DFT results

Cd2Hg2SSe3 (Pm); PBEsol; bulk modulus 53 GPa
chalcopyrite ZnGeP2 (I-42d), +1% biaxial strain in the (110) plane; r2SCAN (remark: without LO-TO splitting); highest zone-center phonon frequency 386 cm⁻¹ [expt.: unstrained ZnGeP2 (I-42d): highest zone-centre phonon = 399 cm⁻¹ (optical phonon spectroscopy)]
AuBr3Na4 (Cmmm); rSCAN (remark: doubtful: it includes the strain energy of another functional's geometry); formation energy -1.43 eV per atom
CNbRuZr (P63mc); MACE-MPA-0 (machine-learned potential); lowest optical phonon at the zone centre (negative if imaginary) 37.08 cm⁻¹
HfZnZr (I4mm); PBEsol; density of states within about 0.2 eV of the Fermi level 0.920 states/eV per atom; mean Fermi velocity 3.401 10⁵ m/s; shear modulus (Hill average) 48.15 GPa; Young's modulus (Hill average) 126.4 GPa; elastic constant C11 165.2 GPa; elastic constant C12 76.64 GPa
In2P2Sr (R-3m); OFR2; mean electron effective mass 0.08 electron masses
AuNi2Pb (P4/mmm); HSE12s; computed band gap 0.00 eV
LaSi2 (I41/amd), on the lattice of YSi2; r2SCAN; density of states within about 0.2 eV of the Fermi level 0.395 states/eV per atom
Cd4Hg2STe5 (P3m1), (0001) in-plane biaxial strain of +2%, no out-of-plane cell relaxation; Stillinger-Weber (force field) (remark: without LO-TO splitting); highest zone-center phonon frequency 297 cm⁻¹
Ag3PS4 (P-43m), +0.5% biaxial strain in the (111) plane; r2SCAN; volume 21.9 Å³ per atom [expt.: unstrained Ag3PS4 (Pmn21): volume = 21.32 Å³/atom (diffraction)]
O6PdY2Zn (R-3); PBEsol; volume 11.5 Å³ per atom
CuIr2Sc4 (R-3m); r2SCAN; computed band gap 0.00 eV
AgAlHg2Te4 (I-42m); LDA; volume 31.2 Å³ per atom
Al2MgSe4 (I-42m); HSE06+BSE; refractive index at 589 nm with excitons 2.555
AlAs3Ga3N (R3m); PBEsol; formation energy -0.22 eV per atom
AlGaPd2 (Cmcm); PBEsol; density of states within about 0.2 eV of the Fermi level 0.338 states/eV per atom
rock salt NZr, (111) biaxial strain, ε = +1.5%; PBEsol; resistivity at 300 K 12.2 μΩ cm [expt.: unstrained NZr (rock-salt, Fm-3m): resistivity = 13.6 μΩ cm (bulk, approximate)]
CsIF6 (R-3), -1% biaxial strain in the (10-10) plane; LDA; volume 16.2 Å³ per atom
S3Se2Sn4Sr (Immm), constrained to the SrPb4Se2S3 lattice; r2SCAN; mean distance to the nearest neighbour 3.006 Å; mean distance from the Sn site to its 6 nearest neighbours 3.026 Å
Ca3CuSr (Pm-3m); BEEF-vdW; bulk modulus 19 GPa
Cu2S2Se2SiZn (Fmm2), (001) biaxial strain, ε = -3%; HSE06; volume 19.3 Å³ per atom
GeLi2S2Se2Sr (C2), (001) biaxial strain, ε = -1%; r2SCAN+D3(BJ); mean electronic relative permittivity 4.941; long-wavelength refractive index (mean over directions) 2.223
MnSi2 (Fm-3m); SCAN; volume 14.1 Å³ per atom
Al3As6GaIn2 (P3m1); r2SCAN; volume 24.7 Å³ per atom
Sn3Te8Zr (R-3m); LDA; lowest optical phonon at the zone centre (negative if imaginary) 22.92 cm⁻¹
AlAsGa3NSb2 (Pm); r2SCAN+D4; density of states within about 0.4 eV of the Fermi level 0.100 states/eV per atom; energy of mixing from Ga3AlNAs3 and Ga3AlNSb3 in the Pm structure -5.052 meV/atom
As2Ba2MnO2Zn2 (I4/mmm), (001) biaxial strain, ε = -1%; PBEsol+DMFT; largest lasting moment of a d shell in the paramagnet 4.688 μB; largest instantaneous moment of a d shell 4.718 μB
AuI4Rb5 (I4/mmm), (001) biaxial strain, ε = +1%; HSE06; computed band gap 3.53 eV
AgInZn (F-43m); PET-OMAD-S (machine-learned potential); bulk modulus 67 GPa
BrClHNa (Cm), (100) biaxial strain, ε = +1.5%; r2SCAN+D3(BJ); lowest optical phonon at the zone centre (negative if imaginary) 77.22 cm⁻¹; mean electronic relative permittivity 2.682; long-wavelength refractive index (mean over directions) 1.638
NbTi (I4/mmm); PBEsol; density of states within about 0.2 eV of the Fermi level 1.778 states/eV per atom
Al2INaS3 (Cm), (001) biaxial strain, ε = -0.75%; mBEEF (remark: doubtful: the cell may not be fully relaxed); energy relative to the unstrained cell 0.633 meV/atom; mean in-plane stress, positive in tension -0.507 GPa